orthorhombic InGa2S3 (#58) by HSE -> computed direct band gap 2.41 eV
KMnCrO4F (Pna21) by HSE -> computed direct band gap 1.86 eV
orthorhombic Be2BPN4 (#31) by HSE -> computed direct band gap 6.67 eV, calculated density 3.36 g/cm3, energy relative to the most stable decomposition products 54 meV/atom
orthorhombic HfOCl2 (#71) by HSE -> computed direct band gap 3.95 eV
monoclinic Li3SmI6 (#12) by HSE (remark: 4f levels left out) -> computed direct band gap 3.95 eV
tetragonal Zn2BeSe2Br2 (#115) by HSE -> computed direct band gap 3.88 eV, calculated density 3.21 g/cm3, energy relative to the most stable decomposition products 47 meV/atom
2H delafossite copper aluminum dioxide by HSE -> computed direct band gap 3.93 eV
orthorhombic Y2TeS2 (#71) by HSE -> computed direct band gap 2.89 eV, computed Eg (with SOC) 2.50 eV
CdZn2As2 (I41/acd) by HSE -> computed direct band gap 0.83 eV
ZrNH (Pnma) by r²SCAN -> computed direct band gap 0.93 eV
CaF2 (Fm-3m) by PBE0 -> computed direct band gap 10.40 eV, calculated density 3.18 g/cm3, energy relative to the most stable decomposition products -1396 meV/atom; vs observed: smallest direct gap = 12.1 eV (far-UV reflectance), density = 3.18 g/cm³ (cubic, 293 K)
monoclinic Be2B3C2N7 (#8) by HSE -> computed direct band gap 3.84 eV
rhombohedral SrIn2SnO6 (#146) by HSE -> computed direct band gap 3.07 eV, computed Eg (with SOC) 2.90 eV, calculated density 6.69 g/cm3, energy relative to the most stable decomposition products 75 meV/atom
cubic Bi2Ge2O7 (#227) by HSE -> computed direct band gap 4.46 eV, computed Eg (with SOC) 3.42 eV, calculated density 8.62 g/cm3, energy relative to the most stable decomposition products 131 meV/atom
hexagonal rubidium silicate (#176) by HSE -> computed direct band gap 3.60 eV, computed Eg (with SOC) 3.60 eV
monoclinic Be2Nb2O7 (#15) by HSE -> computed direct band gap 3.31 eV, computed Eg (with SOC) 3.17 eV, calculated density 4.78 g/cm3, energy relative to the most stable decomposition products 148 meV/atom
BiScO3 (R3c) by HSE -> computed direct band gap 4.30 eV
Ba3PdO4 (Immm) by HSE -> computed direct band gap 3.32 eV, computed Eg (with SOC) 3.31 eV
NaNbSe2 (P63/mmc) by HSE -> computed direct band gap 1.57 eV
trigonal Ba6Gd2Te3O18 (#147) by HSE -> computed direct band gap 4.61 eV
rhombohedral BiSbSe3 (#160) by HSE -> computed direct band gap 0.59 eV
Tl2CdSnS4 (I-42m) by HSE -> computed direct band gap 1.54 eV, computed Eg (with SOC) 1.32 eV
half-Heusler ZrNiGe (F-43m) by HSE -> computed direct band gap 1.42 eV
rhombohedral CsNaSn2Sb2 (#166) by HSE -> computed direct band gap 0.60 eV
monoclinic ZnTeSeO5 (#9) by r2SCAN+rVV10 -> computed direct band gap 3.68 eV, computed Eg (with SOC) 3.35 eV
Rb2Sn4TeCl8 (I4/m) by HSEsol -> computed direct band gap 2.76 eV, computed Eg (with SOC) 2.63 eV, calculated density 3.43 g/cm3, energy relative to the most stable decomposition products 65 meV/atom
rhombohedral Ca2TeBrCl (#160) by HSE06+D3 -> computed direct band gap 3.71 eV, calculated density 3.65 g/cm3, energy relative to the most stable decomposition products 34 meV/atom
Si4B30As4P (P-1) by HSE -> computed direct band gap 3.53 eV
zinc-blende GeSi by HSE -> computed direct band gap 2.55 eV
cubic Ga4Sb3As (#215) by r2SCAN+rVV10 -> computed direct band gap 0.36 eV; vs observed: GaAs0.25Sb0.75 (alloy, F-43m): band gap = 0.68 eV (polycrystal, 300 K, optical)
trigonal Li2CaSi4S4 (#164) by HSEsol -> computed direct band gap 1.47 eV, calculated density 2.22 g/cm3, energy relative to the most stable decomposition products 100 meV/atom
tetragonal AgAlGeTe4 (#82) by HSE06+D3 -> computed direct band gap 1.88 eV, calculated density 5.81 g/cm3, energy relative to the most stable decomposition products 2 meV/atom